DFT results

- YNi2Ge2 (space group I4/mmm), (100) surface, 8.1 Å film: DFT-PBE E_surf 1.5 J m-2
- (010)-oriented monoclinic CHf4N3 surface (space group No. 12), 6.5 Å thick film: DFT-PBE E_vac − EF 3.5 eV
- rhombohedral GeSeSnTe (space group No. 160): PET-OMAD-S (machine-learned potential) C44 32.52 GPa, Poisson's ratio νH in the Hill approximation 0.248
- Cu2MnSn (space group Ama2), (100) surface, 4.3 Å film: DFT-PBE (remark: not the ground state) near-Fermi-level density of states (DOS, window half-width ≈ 0.2 eV) 0.549 states/eV per atom, spin polarization around the Fermi energy -13.81 %, largest atomic spin magnetic moment 3.832 Bohr magnetons
- Cd2Mg3Zn5Te10 (space group Pm): DFT-HSE06 (remark: doubtful: it includes the strain energy of another functional's geometry) E_mix (ref. CdZn4Te5 and CdMg4Te5, both Cm) 7.101 meV per atom
- orthorhombic InN3Zr2 (space group No. 71): PW91 near-Fermi-level density of states (DOS, window half-width ≈ 0.4 eV) 0.334 states/eV per atom
- dhcp Al (space group No. 194), point defect Pb_Al (site 2 of 2), site fraction 1/36: PET-OMat-S (machine-learned potential) substitution energy 1.5 eV
- trigonal Cu2Ru4Ta3Ti3 (space group No. 164), neutral point defect Vac_Ru (8-fold site), pure-element reservoirs, 36-atom supercell: DFT-PBE defect formation energy 2.3 eV
- rhombohedral Al2LaO6Y (space group No. 155), point defect Bi_Y, site fraction 1/4: DFT (LDA) (remark: doubtful: it includes the strain energy of another functional's geometry) substitution energy 6.9 eV
- orthorhombic BrCrS (space group No. 59), two-dimensional crystal, 2-layer stack: rev-vdW-DF2 IP 5.9 eV
- chalcopyrite InGaP2 (space group I-42d), (110) surface, 8.0 Å film: DFT-PBE computed minimum direct energy gap 1.608 eV [measured: bulk Ga0.5In0.5P (alloy, F-43m): band gap = 1.92 eV (298 K, totally disordered alloy, near 1:1 Ga:In)]
- monoclinic ordered Zr0.5Ti0.5O2 (space group No. 13): DFT-r2SCAN computed band gap 3.2 eV [measured: Zr0.5Ti0.5O2 (alloy, Pbcn): band gap = 3.65 eV (diffuse reflectance at room temperature)]